Calculated properties

Cu3In2AlO6 (copper indium aluminum oxide) (P-3m1) by SevenNet-l3i5 (machine-learned potential) => volume 13 Å3/atom
HgCuSTe (P3m1) by PBE+D4 => volume 25 Å3/atom
InAlO3 (indium aluminum oxide) (R3c) by PBE => volume 11 Å3/atom
rh-In2O3, +1% equibiaxial strain in (10-10) by SevenNet-0 (machine-learned potential) => volume 13 Å3/atom [experiment: unstrained In2O3 (R-3c): volume 12.61 Å³/atom (diffraction)]
ZrTi4Nb3N8 (zirconium titanium niobium nitride) (R3m), P = 5 GPa by LDA => volume 10 Å3/atom
ordered Hf0.5Zr1.5CN (Cm), +1.5% equibiaxial strain in (100) by PET-MAD-S 1.6 (machine-learned potential) => volume 13 Å3/atom
Na3SbO3 (I-43m), P = 6 GPa by PBEsol => volume 14 Å3/atom
cubic SrTiO3 (Pm-3m), -1% equibiaxial strain in (111) by PET-MAD-S 1.6 (machine-learned potential) => volume 12 Å3/atom [experiment: unstrained SrTiO3 (Pm-3m): volume 11.91 Å³/atom (diffraction)]